Q: What does GFN1-xTB (tight binding) give for TiMoS<sub>4</sub> in P2/m (using the WMoS<sub>4</sub> cell parameters)?
A: The N(E) within ~0.2 eV of E<sub>F</sub> is 0.952 states/eV per atom.

Q: What does r2SCAN give for a freestanding sheet of WNbTe4 (both in-plane lattice constants changed by +1%)?
A: The N(E) within ~0.2 eV of E<sub>F</sub> is 0.394 states/eV per atom, the strain energy per atom is 2.289 meV atom⁻¹ and the mean in-plane 2D stress (positive = tensile) is 1.009 N/m.

Q: What does PBEsol give for Ga2AlBi3 in P-3m1 (remark: doubtful: the k-mesh, or the interpolation on it, may be too coarse)?
A: The N(E) within ~0.2 eV of E<sub>F</sub> is 0.525 states/eV per atom.

Q: What does PBEsol give for V2Te3 in R-3 (+2% biaxial strain in the (0001) plane, other dimensions held)?
A: The N(E) within ~0.2 eV of E<sub>F</sub> is 1.028 states/eV per atom, the spin polarisation of the electronic states near the Fermi level is 92.95 % and the maximum atom-resolved spin moment is 2.069 μB.

Task: estimate the PBE+D3(BJ) result for CdSn<sub>2</sub>ZnO<sub>4</sub> in Pmm2 (at 9 gigapascals).
Answer: N(E) within ~0.2 eV of E<sub>F</sub> 0.110 states/eV per atom

Task: estimate the PBEsol result for ZnRuP<sub>2</sub> in R3m ((0001) plane strained biaxially by +2.4%).
Answer: N(E) within ~0.2 eV of E<sub>F</sub> 0.817 states/eV per atom, average v<sub>F</sub> 3.304 10⁵ m/s, strain energy per atom 10.41 meV atom⁻¹ and average in-plane stress (tensile positive) 3.532 GPa

Task: estimate the PBEsol result for AgInCuSn in Pm.
Answer: N(E) within ~0.2 eV of E<sub>F</sub> 0.349 states/eV per atom

Task: estimate the vdW-DF-C09 result for Cr<sub>2</sub>NbMoN<sub>4</sub> in P3m1.
Answer: N(E) within ~0.2 eV of E<sub>F</sub> 0.477 states/eV per atom

Task: estimate the PBEsol result for Fe<sub>2</sub>ZrSi<sub>2</sub> in I4/mmm ((001) plane strained biaxially by -2.4%).
Answer: N(E) within ~0.2 eV of E<sub>F</sub> 1.017 states/eV per atom, strain energy per atom 14.17 meV atom⁻¹ and average in-plane stress (tensile positive) -6.500 GPa

Task: estimate the r2SCAN result for HfMg in Cmcm.
Answer: N(E) within ~0.2 eV of E<sub>F</sub> 1.080 states/eV per atom and average v<sub>F</sub> 2.709 10⁵ m/s

Task: estimate the PBEsol result for Ru2FePb in Fm-3m (remark: doubtful).
Answer: N(E) within ~0.2 eV of E<sub>F</sub> 0.566 states/eV per atom and spin polarisation of the electronic states near the Fermi level 51.24 %

Q: What does PBE give for ZnZrO<sub>3</sub> in Pm-3m (at 6 gigapascals) (remark: doubtful)?
A: The N(E) within ~0.2 eV of E<sub>F</sub> is 0.212 states/eV per atom.

Task: estimate the LDA result for Lu3LaB in Pm-3m.
Answer: N(E) within ~0.2 eV of E<sub>F</sub> 1.171 states/eV per atom

Task: estimate the PBE result for AuFe in R-3m.
Answer: N(E) within ~0.2 eV of E<sub>F</sub> 0.944 states/eV per atom, average v<sub>F</sub> 3.671 10⁵ m/s, spin polarisation of the electronic states near the Fermi level -69.77 % and maximum atom-resolved spin moment 2.885 μB
When AuFe (P4/mmm) is measured, the ordered moment is 2.5 μB (film, for Fe).

Task: estimate the LDA result for TiPt<sub>4</sub>Al in F-43m.
Answer: N(E) within ~0.2 eV of E<sub>F</sub> 0.729 states/eV per atom

Task: estimate the revPBE result for L10 PtZn ((001) plane strained biaxially by +0.5%).
Answer: N(E) within ~0.2 eV of E<sub>F</sub> 0.215 states/eV per atom and average v<sub>F</sub> 11.17 10⁵ m/s

Q: What does WC give for Pd7Ga3 in C2/m (-3% biaxial strain in the (001) plane) (remark: doubtful: the average over energy may be far from the value at the Fermi level itself, and can even change the other way)?
A: The N(E) within ~0.2 eV of E<sub>F</sub> is 0.282 states/eV per atom.

Task: estimate the PBE result for IrRh2Sn in I4/mmm (+3.6% uniaxial strain along [001], other dimensions held).
Answer: N(E) within ~0.2 eV of E<sub>F</sub> 1.307 states/eV per atom, average v<sub>F</sub> 2.026 10⁵ m/s, strain energy per atom 19.17 meV atom⁻¹ and uniaxial stress (+ tensile, − compressive) 10.43 GPa

Q: What does PBEsol give for AgCu<sub>2</sub>Al in R-3m (at 4 gigapascals)?
A: The N(E) within ~0.2 eV of E<sub>F</sub> is 0.273 states/eV per atom.

Task: estimate the r2SCAN result for LaLi<sub>2</sub>In in Fm-3m (at 1 gigapascals).
Answer: N(E) within ~0.2 eV of E<sub>F</sub> 0.230 states/eV per atom and average v<sub>F</sub> 4.198 10⁵ m/s

Task: estimate the PBE result for LiTi3O4 in Cmmm (at 20 GPa).
Answer: N(E) within ~0.2 eV of E<sub>F</sub> 0.399 states/eV per atom

Q: What does WC give for a 2D slab of TaS<sub>2</sub> (using the TaSe<sub>2</sub> cell parameters)?
A: The N(E) within ~0.2 eV of E<sub>F</sub> is 0.851 states/eV per atom.

Q: What does PBEsol give for MoO<sub>2</sub>Se in P4/mmm (remark: doubtful)?
A: The N(E) within ~0.2 eV of E<sub>F</sub> is 0.187 states/eV per atom and the average v<sub>F</sub> is 4.676 10⁵ m/s.

Task: estimate the PBE result for Zn2SeTe in Amm2.
Answer: N(E) within ~0.2 eV of E<sub>F</sub> 0.251 states/eV per atom and average v<sub>F</sub> 4.718 10⁵ m/s

Task: estimate the PBE result for Hf<sub>2</sub>Nb<sub>3</sub>N<sub>5</sub> in R-3m (at 20 gigapascals).
Answer: N(E) within ~0.2 eV of E<sub>F</sub> 0.376 states/eV per atom

Q: What does PBE+SOC give for HfMoC<sub>2</sub> in P4/mmm?
A: The N(E) within ~0.2 eV of E<sub>F</sub> is 0.402 states/eV per atom and the average v<sub>F</sub> is 6.513 10⁵ m/s.

Q: What does MS2 give for Sr<sub>2</sub>IrO<sub>4</sub> in I4/mmm (using the Sr<sub>2</sub>HfO<sub>4</sub> cell parameters)?
A: The N(E) within ~0.2 eV of E<sub>F</sub> is 0.405 states/eV per atom, the spin polarisation of the electronic states near the Fermi level is -69.33 % and the maximum atom-resolved spin moment is 0.720 μB.
Measurements on unstrained Sr2IrO4 (I41/acd) find an ordered moment of 0.3 μB (for Ir).

Q: What does PBEsol give for Sr<sub>2</sub>CuO<sub>3</sub> in Immm (using the Ca<sub>2</sub>CuO<sub>3</sub> cell parameters)?
A: The N(E) within ~0.2 eV of E<sub>F</sub> is 0.106 states/eV per atom.

Q: What does LDA give for GaZn in P4/mmm (using the AgZn cell parameters)?
A: The N(E) within ~0.2 eV of E<sub>F</sub> is 0.318 states/eV per atom and the average v<sub>F</sub> is 16.22 10⁵ m/s.

Task: estimate the PBE result for CrFeHgZn in P4mm (at 8 gigapascals) (remark: not the ground state).
Answer: N(E) within ~0.2 eV of E<sub>F</sub> 0.783 states/eV per atom, average v<sub>F</sub> 2.188 10⁵ m/s, spin polarisation of the electronic states near the Fermi level -44.41 % and maximum atom-resolved spin moment 2.716 μB

Q: What does PBE give for HfZrW<sub>2</sub>Cr<sub>2</sub> in Imm2?
A: The N(E) within ~0.2 eV of E<sub>F</sub> is 0.537 states/eV per atom.

Task: estimate the PBEsol result for Ti<sub>3</sub>MoSi<sub>3</sub>Ge in Pmm2 ((001) biaxial strain, ε<sub>∥</sub> = +2.4%, ε<sub>⊥</sub> = 0).
Answer: N(E) within ~0.2 eV of E<sub>F</sub> 0.631 states/eV per atom, strain energy per atom 13.94 meV atom⁻¹ and average in-plane stress (tensile positive) 6.756 GPa